Computed values

Compound & Symmetry & System & measured & Functional & Result \\
\hline
MgB₂C₂ & Pnnm & - & - & r2SCAN & formation energy per atom -0.22 eV atom⁻¹ \\
BiBO₃ & R3̄c & - & BiBO3 (P21/c): volume 13.07 Å³/atom (diffraction) & r2SCAN & mean atomic volume 13.0 Å^3/atom \\
CsCuZrSe3 & Cmcm & gap: own, wavelength: 589, thickness: 500 & - & r2SCAN+rVV10 & birefringence at 589 nm 2.018 \\
AlF3 & P6/mmm & - & AlF3 (R-3c): volume 10.92 Å³/atom (diffraction) & r2SCAN+rVV10 & mean atomic volume 12.5 Å^3/atom \\